Computed values

r²SCAN, with independent particles predicts that B2 MgTb has a k (film, λ = 193 nm) of 2.08 and a film n at 193 nm of 1.12.

r²SCAN predicts that N6OP4 (Pnnm) has a shear modulus of 76 GPa and an elastic modulus of 198 GPa.

r²SCAN predicts that Ga2P4SnZn (I-42m) has a r2SCAN-BTE κl ∥ a at 300 K of 51.65 W/mK, a BTE-calculated b-direction phonon thermal conductivity κph at 300 K in r2SCAN of 51.65 W/mK, a lattice thermal conductivity κL in the c direction at 300 K from the phonon BTE with the r2SCAN functional of 48.95 W/mK, a κ-weighted median phonon MFP (r2SCAN, BTE, 300 K) of 554.7 nm, a direction-averaged phonon thermal conductivity of the isotopically pure crystal at 300 K from the Boltzmann transport equation with r2SCAN of 57.94 W/mK and a Γ_4ph/Γ_total of heat-carrying phonons at 300 K (r2SCAN, BTE) of 13.1 %.

r²SCAN gives the (01-18) surface plane of In2N3Zr5 (R-3m) a workfunction of 3.30 eV.

HSE06+D3 gives O3PbSn (R-3) a volume of 17.4 A^3/atom. As measured, O3PbSn (Fd-3m) has a volume of 15.39 Å³/atom (diffraction).

strained cells' levels (r²SCAN, without spin-orbit coupling) predicts that Al2BeN4Si (Pc) (temperature: 900, bands: hse06, carriers: holes, doping: 19) has a deformation potential E_def of the valence band of 4.2 eV.

r²SCAN+rVV10 predicts that La6PrTe8 (Fm-3m) (remark: 4f moments left out) has a magnetization M of 0.00 μ_B/atom.

r²SCAN gives Cl6Ga2Tc (Fm-3m) a max. atomic moment of 2.02 μB, a saturation magnetic polarisation Js of 0.00 T and a min(E_non-FM) − EFM of -15 meV per magnetic atom.

r²SCAN gives the (411) surface plane of GaNb5Sb2 (I4/mcm) a γ_surf of 1.80 J/m².

r²SCAN predicts that the (110) surface of Dy2O2(CO3) (Cmcm) (remark: 4f levels left out) has an ionization potential (IP) of 6.73 eV.

r²SCAN+U gives AgCo3NiO8 (C2/m) a mass per unit volume of 5.25 g/cm³ and a ΔE vs. competing phases of 108 meV atom⁻¹.

HSE gives CdCu2GeSeTe3 (Cm) a calculated energy gap of 0.73 eV.

rev-vdW-DF2 predicts that In2Mg2Te5 (P-3m1) has a mass per unit volume of 5.17 g/cm³ and a ΔE vs. competing phases of 19 meV atom⁻¹.

r²SCAN+rVV10 gives O4PbZr (I4_1/a) a mass per unit volume of 8.31 g/cm³, a ΔE vs. competing phases of 38 meV atom⁻¹ and an energy of cohesion of 5.76 eV/atom.

derived from AMSET without the carriers' screening of phonons (r²SCAN's bands fitted to HSE06's, with spin-orbit coupling), and from the phonons' Boltzmann equation (r²SCAN+rVV10) predicts that RhTe6Cl3 (R-3c) has a figure of merit zT at 600 K and optimal hole doping, with κl scaled from its 300 K value of 0.292.

HSE06, of the electrons alone, at long wavelengths gives wurtzite MgTe a n_max − n_min of 0.021 and an optical refractive index of 2.230.

r²SCAN predicts that BCu2GaS4 (I-4) has a volume of 16.2 A^3/atom.

r²SCAN predicts that HgO (I4/mmm) has a magnetization M of 0.00 μ_B/atom.

r²SCAN gives Al2NbTi3 (P-3m1) (remark: the magnetic order is undecided) a max. atomic moment of 0.08 μB, a saturation magnetic polarisation Js of 0.01 T, an unsigned degree of spin polarisation at EF of 9 % and a min(E_non-FM) − EFM of 0.0 meV per magnetic atom.

r²SCAN's bands fitted to HSE06's (with spin-orbit coupling) gives Cd3SeTe2 (Cc) an E_CBM − E_VBM of the bands used (HSE06+SOC) of 1.23 eV.

r²SCAN gives the (100) surface plane of O3SrTe (P2_1/c) an ionization potential (IP) of 5.78 eV.

the Boltzmann equation for a metal (on r²SCAN's electron-phonon coupling, with PBEsol's spin-orbit correction) predicts that Th2NiSi3 (P-6m2) has an electron λ_mfp (300 K, r2SCAN, any SOC correction applied) of 14.7 nm, a resistivity due to phonon scattering at 300 K, calculated with the r2SCAN functional and any correction for spin-orbit interaction of 22.54 μΩ-cm, a 300 K resistivity of 8-nm-wide square nanowires from r2SCAN, corrected for spin-orbit interaction where applicable of 44.1 μΩ-cm, a τ_Drude (300 K, r2SCAN, SOC-corrected where applicable) of 24.4 fs, a resistivity anisotropy ρ_max/ρ_min (r2SCAN, with any spin-orbit correction) of 2.83 and an electrical resistivity due to phonon scattering at 300 K in the direction of highest conductivity (r²SCAN plus any spin-orbit coupling correction) of 17.68 μΩ-cm.

Boltzmann equation in r²SCAN predicts that AlO6Sc3 (Cmc2_1) has a proportion of κL due to wave-like phonon tunnelling at 300 K (Boltzmann equation, r2SCAN) of 17.43 %, a κL,max/κL,min (r2SCAN, 300 K) of 1.78, a minimum over directions of the r2SCAN lattice thermal conductivity (LTC) at 300 K of 3.24 W/mK, a mean relative phonon linewidth at 300 K (r2SCAN) of 2.4 % and an isotropic average of the lattice thermal conductivity tensor at 300 K (Boltzmann transport, r2SCAN meta-GGA) of 4.55 W/mK.

r²SCAN, with independent particles predicts that As4Cu4La3O2 (I4/mmm) has a k (film, λ = 365 nm) of 1.99 and a film n at 365 nm of 2.34.

Boltzmann equation in r²SCAN predicts that GdLa3O (Pm-3m) (remark: without scattering by electrons or spins; metallic, and in good metals electrons carry most of the heat; the lattice part leaves out scattering by electrons, so may be too high) has an electronic thermal conductivity at 300 K from the Wiedemann–Franz law (PBEsol) of 16.00 W/mK, a κL anisotropy (max/min) at 300 K from the r²SCAN phonon BTE of 1.00, a r2SCAN BTE phonon thermal conductivity κph in the direction of poorest heat conduction at 300 K of 7.14 W/mK and a Tr(κL)/3 (r2SCAN, T = 300 K) of 7.1 W/mK.

r²SCAN+rVV10 gives the (021) surface plane of C3NbTi5 (C2/m) a γ_surf of 2.99 J/m².

Boltzmann equation in r²SCAN+U gives Cu3Ge5K2O14 (P-1) an off-diagonal share of the phonon thermal conductivity at 300 K in an r2SCAN+U BTE calculation of 21.00 % and an average phonon linewidth-to-frequency ratio at 300 K from the Boltzmann transport equation with r2SCAN+U of 3.50 %.

r²SCAN gives BiDyNi (F-43m) a mass per unit volume of 10.76 g/cm³ and a ΔE vs. competing phases of -29 meV atom⁻¹.

the Boltzmann equation for a metal (on r²SCAN's electron-phonon coupling, with PBEsol's spin-orbit correction) predicts that SiW (P4/nmm) has an electron λ_mfp (300 K, r2SCAN, any SOC correction applied) of 17.9 nm, a resistivity due to electron-phonon scattering at 300 K of 17.03 μΩ-cm, a 300 K resistivity of 8-nm-wide square nanowires from r2SCAN, corrected for spin-orbit interaction where applicable of 46.8 μΩ-cm, a τ_Drude (300 K, r2SCAN, SOC-corrected where applicable) of 29.5 fs, a resistivity anisotropy ρ_max/ρ_min (r2SCAN, with any spin-orbit correction) of 1.02 and an electrical resistivity due to phonon scattering at 300 K in the direction of highest conductivity (r²SCAN plus any spin-orbit coupling correction) of 16.90 μΩ-cm.

r²SCAN+rVV10 predicts that the (210) surface plane of SeSi (Pnma) has an ionization potential (IP) of 5.45 eV.

HSE predicts that BaY2MgO5 (Pnma) (carriers: electrons) has a smallest principal electron effective mass (HSE06) of 0.77 m0, an effective mass m* of electrons along the axis of largest mass from the HSE06 hybrid functional of 4.84 m0, an assured HSE06 electron DOS effective mass of 1.96 m0, an electron Fermi-surface complexity factor calculated with the HSE06 hybrid functional of 2.1, an assured Nv*K* for electrons (HSE06) of 2.1 and a HSE06 minimum direct CB1–CB2 splitting near the CBM of 0.00 eV.

r²SCAN, with independent particles predicts that Ca3NiGe3 (C2/m) has a k (film, λ = 193 nm) of 1.76, a film n at 193 nm of 1.38 and a layer thickness d (OD = 3, λ = 193 nm) of 62 nm.